First-principles data

HSE06 run on WMoTe4 (P-3m1) finished: computed bandgap = 1.18 eV
r2SCAN run on RbLu2AsS2 (P-3m1) finished: net spin moment = 0.00 μB per atom
r2SCAN run on GdRuAl4 (Cmcm) finished: formation energy = -0.52 eV/atom
r2SCAN+rVV10 run on zinc hydroxyfluoride (Zn(OH)F) (Pnma) finished: mean atomic volume = 9.2 Å^3/atom [observed: volume 9.38 Å³/atom (diffraction)]
r2SCAN+rVV10 run on ThHfTe4 (P2/m) finished: mean atomic volume = 35.2 Å^3/atom
r2SCAN+rVV10 run on CsBiO2 (C2/c) finished: theoretical density = 6.63 g cm⁻³, cohesive energy = 3.76 eV/atom
PBE run on ZrWSi (Pnma) finished: theoretical density = 9.88 g cm⁻³, E_hull (compound itself excluded from the hull) = -21 meV/atom, cohesive energy = 7.04 eV/atom, density of states at the Fermi level = 0.41 per eV per atom
r2SCAN run on trivanadium tetrasulfide (V3S4) (C2/m) finished: formation energy = -1.30 eV/atom
r2SCAN run on Pb2ZnF6 (I4/mmm) finished: formation energy = -2.56 eV/atom
PBE run on Ta4VB4 (Immm) finished: theoretical density = 12.95 g cm⁻³, E_hull (compound itself excluded from the hull) = 41 meV/atom, cohesive energy = 7.74 eV/atom, density of states at the Fermi level = 0.22 per eV per atom
PBEsol run on Mg3Be2Zr2N6 (R-3m) finished: theoretical density = 4.58 g cm⁻³
r2SCAN run on LaF3 (Pnma) finished: theoretical density = 5.69 g cm⁻³, E_hull (compound itself excluded from the hull) = 12 meV/atom, cohesive energy = 6.14 eV/atom [observed: LaF3 (P-3c1): density 5.94 g/cm³ (given as specific gravity), cohesive energy 6.13 eV per atom (heats of formation)]
r2SCAN+U run on FeSiF6 (P-1) (remark: the magnetic order is undecided) finished: highest magnetic moment on any atom = 3.52 μB, μ_0M_s = 0.00 T, energetic preference for ferromagnetism over the lowest-lying alternative ordering = 0.0 meV per magnetic atom
r2SCAN+rVV10 run on CsCrVCl6 (P3m1) finished: mean atomic volume = 28.6 Å^3/atom
PBE run on lead sulfide (PbS) (P6_3/mmc) finished: net spin moment = 0.00 μB per atom
r2SCAN+U run on Ag3V2F14 (P-1) finished: mean atomic volume = 15.1 Å^3/atom